Calculated properties

- SrNbSbS6 (space group P312), -1.5% uniaxial strain along [0001]: LDA cell parameter a 6.427 Å, lattice parameter c 6.001 Å, mass density 3.826 g/cm^3, average nearest-neighbour interatomic distance 2.485 Å, minimum distance from S to its nearest neighbors 2.418 Å, distance from S to its farthest first-shell neighbor 2.496 Å
- NdO (space group Fm-3m): GGA-PBE cell parameter a 5.035 Å, mass density 8.340 g/cm^3, average nearest-neighbour interatomic distance 2.517 Å; vs experimental value: a = 4.994 Å (rock salt, phase prepared at high pressure)
- CoCdSb2S2 (space group Pm): LDA cell parameter a 5.160 Å, b-axis length 3.721 Å, lattice parameter c 6.206 Å, mass density 6.676 g/cm^3, average nearest-neighbour interatomic distance 2.390 Å, interaxial angle β in the conventional cell 91.32 degrees
- Pd3AuCu4 (space group Pmm2), -3% uniaxial strain along [001]: GGA-PBEsol cell parameter a 3.891 Å, b-axis length 5.318 Å, lattice parameter c 5.115 Å, mass density 12.09 g/cm^3, average nearest-neighbour interatomic distance 2.523 Å, minimum distance from Cu to its nearest neighbors 2.502 Å
- ScTaO4 (space group Cmc21), +2.4% uniaxial strain along [100]: r²SCAN cell parameter a 3.823 Å, b-axis length 15.39 Å, lattice parameter c 5.212 Å, mass density 6.277 g/cm^3, average nearest-neighbour interatomic distance 1.968 Å, minimum distance from Sc to its nearest neighbors 2.091 Å
- In3Ga3B2N8 (space group P3m1): GGA-PBE cell parameter a 3.215 Å, lattice parameter c 21.25 Å, mass density 6.000 g/cm^3, average nearest-neighbour interatomic distance 1.850 Å
- SrMg (space group Pm-3m), at 2 GPa: GGA-PBE cell parameter a 4.066 Å, mass density 2.765 g/cm^3, average nearest-neighbour interatomic distance 3.521 Å, minimum distance from Sr to its nearest neighbors 3.521 Å, distance from Sr to its farthest first-shell neighbor 3.521 Å, volume change -8.230 %
- La2FeNiO6 (space group P2_1/c): PBE+U cell parameter a 5.552 Å, b-axis length 5.581 Å, lattice parameter c 9.622 Å, interaxial angle β in the conventional cell 125.2 degrees
- MnBi2Se2Te2 (space group R3m), -1% biaxial strain in the (0001) plane: PBE+D3(BJ) cell parameter a 4.120 Å, lattice parameter c 39.40 Å, mass density 7.620 g/cm^3, average nearest-neighbour interatomic distance 2.858 Å, minimum distance from Bi to its nearest neighbors 2.861 Å, distance from Bi to its farthest first-shell neighbor 3.213 Å
- anti-Ruddlesden–Popper Ca4As2O (space group I4/mmm), -1% uniaxial strain along [001]: GGA-PBEsol cell parameter a 4.517 Å, lattice parameter c 15.12 Å, mass density 3.509 g/cm^3, average nearest-neighbour interatomic distance 2.537 Å, minimum distance from O to its nearest neighbors 2.259 Å, distance from O to its farthest first-shell neighbor 2.259 Å; vs experimental value: unstrained Ca4As2O (I4/mmm): a = 4.537 Å
- MgEu2Hg2 (space group P4/mbm): PBE+U cell parameter a 8.052 Å, lattice parameter c 4.791 Å
- ZnIn2SnO6 (space group P-6m2): GGA-PBE cell parameter a 3.557 Å, lattice parameter c 12.10 Å, mass density 6.382 g/cm^3, average nearest-neighbour interatomic distance 2.070 Å
- In3Ga2As2Sb3 (space group Cm): GGA-PBEsol cell parameter a 14.53 Å, b-axis length 4.366 Å, lattice parameter c 10.70 Å, mass density 5.637 g/cm^3, average nearest-neighbour interatomic distance 2.591 Å, interaxial angle β in the conventional cell 119.8 degrees
- K3Sb (space group Fm-3m), at 2 GPa: LDA cell parameter a 7.899 Å, mass density 3.222 g/cm^3, average nearest-neighbour interatomic distance 3.420 Å; vs experimental value: K3Sb (phase not stated) at ambient pressure: density 2.35 g/cm³
- Al2CS (space group P3m1), -0.8% biaxial strain in the (11-20) plane: GGA-PBEsol cell parameter a 3.418 Å, lattice parameter c 5.978 Å, mass density 2.676 g/cm^3, average nearest-neighbour interatomic distance 2.029 Å, minimum distance from Al to its nearest neighbors 1.903 Å, distance from Al to its farthest first-shell neighbor 2.011 Å
- spinel TiS2: PBE+D3(BJ) cell parameter a 9.605 Å, mass density 3.358 g/cm^3, average nearest-neighbour interatomic distance 2.412 Å, smallest separation between any titanium atom and another atom 2.412 Å; vs experimental value: TiS2 (P-3m1): density 3.22 g/cm³ (approximate)
- Cu2ZnSnO4 (space group P4mm), at 4 GPa: r²SCAN+D3(BJ) cell parameter a 3.792 Å, lattice parameter c 6.908 Å, mass density 6.272 g/cm^3, average nearest-neighbour interatomic distance 1.971 Å, minimum distance from Zn to its nearest neighbors 1.989 Å, distance from Zn to its farthest first-shell neighbor 1.989 Å
- L12 Mg3In (space group Pm-3m): GGA-PBE cell parameter a 4.501 Å, mass density 3.419 g/cm^3, average nearest-neighbour interatomic distance 3.183 Å
- WMo3S8 (space group Imm2), +0.5% biaxial strain in the (010) plane: PBE+D3(BJ) cell parameter a 3.166 Å, b-axis length 24.12 Å, lattice parameter c 5.483 Å, mass density 5.775 g/cm^3, average nearest-neighbour interatomic distance 2.403 Å, minimum distance from S to its nearest neighbors 2.402 Å
- CoMnP (space group P-62m), +0.75% uniaxial strain along [1-100]: GGA-PBEsol cell parameter a 5.798 Å, lattice parameter c 3.381 Å, mass density 7.367 g/cm^3, average nearest-neighbour interatomic distance 2.246 Å, minimum distance from Co to its nearest neighbors 2.182 Å, distance from Co to its farthest first-shell neighbor 2.247 Å
- Y2NiAlO6 (space group R-3), +1% biaxial strain in the (0001) plane: GGA-PBEsol cell parameter a 5.376 Å, lattice parameter c 12.37 Å, mass density 5.785 g/cm^3, average nearest-neighbour interatomic distance 1.967 Å, minimum distance from Y to its nearest neighbors 2.231 Å, distance from Y to its farthest first-shell neighbor 2.231 Å
- Ta3Nb2N5 (space group Amm2), -1% biaxial strain in the (001) plane: r²SCAN cell parameter a 2.852 Å, b-axis length 2.913 Å, lattice parameter c 25.64 Å, mass density 12.45 g/cm^3, average nearest-neighbour interatomic distance 2.207 Å, minimum distance from Nb to its nearest neighbors 2.218 Å
- Pd2SeTe (space group P-6m2), -2% biaxial strain in the (0001) plane: GGA-PBE cell parameter a 3.980 Å, lattice parameter c 5.863 Å, mass density 8.659 g/cm^3, average nearest-neighbour interatomic distance 2.717 Å, minimum distance from Pd to its nearest neighbors 2.709 Å, distance from Pd to its farthest first-shell neighbor 2.994 Å
- HfTaO4 (space group I-4m2), at 12 GPa: GGA-PBEsol cell parameter a 3.999 Å, lattice parameter c 9.040 Å, mass density 9.725 g/cm^3, average nearest-neighbour interatomic distance 2.008 Å, ⟨d_NN⟩ (Hf site, 6-fold coordination) 2.050 Å
- Nb3CS2 (space group P-3m1), at 12 GPa: GGA-PBEsol cell parameter a 3.075 Å, lattice parameter c 19.43 Å, mass density 7.406 g/cm^3, average nearest-neighbour interatomic distance 2.348 Å, minimum distance from C to its nearest neighbors 2.140 Å, distance from C to its farthest first-shell neighbor 2.196 Å
- Ag4CuNiSn2 (space group Pm), -1.2% biaxial strain in the (010) plane: GGA-PBEsol cell parameter a 4.895 Å, b-axis length 4.606 Å, lattice parameter c 5.786 Å, mass density 10.07 g/cm^3, average nearest-neighbour interatomic distance 2.764 Å, minimum distance from Sn to its nearest neighbors 2.744 Å
- InGa2Sb3 (space group I-4m2): GGA-PBEsol cell parameter a 4.432 Å, lattice parameter c 18.69 Å, mass density 5.606 g/cm^3, average nearest-neighbour interatomic distance 2.687 Å
- ε-InSe (space group P-6m2), -2.4% biaxial strain in the (0001) plane: PBE+D3(BJ) cell parameter a 3.941 Å, lattice parameter c 16.91 Å, mass density 5.660 g/cm^3, average nearest-neighbour interatomic distance 2.640 Å, minimum distance from In to its nearest neighbors 2.640 Å, distance from In to its farthest first-shell neighbor 2.788 Å; vs experimental value: unstrained InSe (P-6m2): a = 4.005, c = 16.64 Å (X-ray diffraction); unstrained InSe (phase not stated): density 5.55 g/cm³
- LaGdO2S (space group P3m1), -1.5% uniaxial strain along [11-20]: GGA-PBE cell parameter a 3.972 Å, lattice parameter c 6.845 Å, mass density 6.461 g/cm^3, average nearest-neighbour interatomic distance 2.461 Å, minimum distance from La to its nearest neighbors 2.378 Å, distance from La to its farthest first-shell neighbor 2.437 Å
- Zr2OsCu (space group P4/mmm): GGA-PBE cell parameter a 3.261 Å, lattice parameter c 6.639 Å, mass density 10.26 g/cm^3, average nearest-neighbour interatomic distance 2.838 Å, minimum distance from Cu to its nearest neighbors 2.846 Å, distance from Cu to its farthest first-shell neighbor 2.846 Å
- MgFeO3 (space group R-3), -2% biaxial strain in the (0001) plane: GGA-PBE cell parameter a 4.855 Å, lattice parameter c 13.96 Å, mass density 4.481 g/cm^3, average nearest-neighbour interatomic distance 1.900 Å, minimum distance from Fe to its nearest neighbors 1.875 Å, distance from Fe to its farthest first-shell neighbor 1.890 Å
- H2TeO4 (space group P2_12_12_1): r²SCAN+D3(BJ) cell parameter a 4.646 Å, b-axis length 7.692 Å, lattice parameter c 8.579 Å, mass density 4.194 g/cm^3, average nearest-neighbour interatomic distance 1.325 Å, minimum distance from H to its nearest neighbors 0.986 Å